DFT results

hybrid DFT (HSE06) predicts that a nanosheet of Sn3GeS4 (remark: doubtful) has a CBM depth below vacuum of 3.02 eV. PBE+D3(BJ) predicts that a nanosheet of TiSSe (P3m1, no. 156) (1-layer-thick film) has an average DOS within approximately ±0.2 eV of the Fermi level of 0.262 states/eV per atom. DFT-LDA predicts that TaTe2 (R-3m, no. 166) has an average DOS within approximately ±0.2 eV of the Fermi level of 0.651 states/eV per atom and a mean Fermi velocity ⟨vF⟩ of 4.934 10⁵ m/s. PET-MAD-S 1.6 (machine-learned potential) predicts that the (001) GaHg surface (P2_13, no. 198) (slab thickness = 11.4 Å) has a surface energy σ of -0.03 J/m². EAM (force field) gives the (111) PdPt3 surface (Pm-3m, no. 221) (slab thickness = 11.4 Å) a surface energy σ of 2.02 J/m². HSE06@PBE predicts that a slab cut parallel to the (110) plane of MgTe (ca. 12 Å thick) has a calculated bandgap energy of 1.24 eV. HSE06@PBE gives the (0001) surface of GaAlO3 (R-3) (8.8 Å film) a calculated bandgap energy of 5.52 eV. In experiments on GaAlO3 (alloy, R-3c), the band gap is 6.45 eV (film, XPS energy-loss onset). DFT-LDA gives neutral fluorine at an interstitial site in GaB2As3 (P3m1, no. 156) (36-atom host supercell, chemical potentials taken from the elemental phases) (remark: doubtful: it includes the strain energy of another functional's geometry) an E_form of -2.82 eV. revPBE+D3(BJ) predicts that a nanosheet of vulcanite (CuTe) (Pmmn, no. 59) (3-layer-thick film) has an average DOS within approximately ±0.2 eV of the Fermi level of 0.372 states/eV per atom. PBE+D3(BJ) gives the (11-20) CuPt-ordered GaAlAs2 surface (slab thickness = 4.1 Å) (remark: doubtful: it includes the strain energy of another functional's geometry) a surface energy σ of 0.72 J/m². AM05 predicts that gold replacing mercury in HgZnS2 (P6_3mc, no. 186) (sublattice concentration 1/8) (remark: doubtful: the moment doesn't fit the electron count, so bands are partly filled on this k-mesh) has a total spin magnetic moment of the cell of 0.555 μ_B and a max. atomic spin moment ms of 0.112 μ_B. DFT (PBEsol) predicts that the (100) surface of ZrTa2 (I4/mmm) (6.7 Å film) has an average distance from each atom to its closest neighbor of 2.760 Å, a height difference between the highest and lowest nuclei in the film of 5.018 Å and a shortest interatomic distance d_min of 2.667 Å.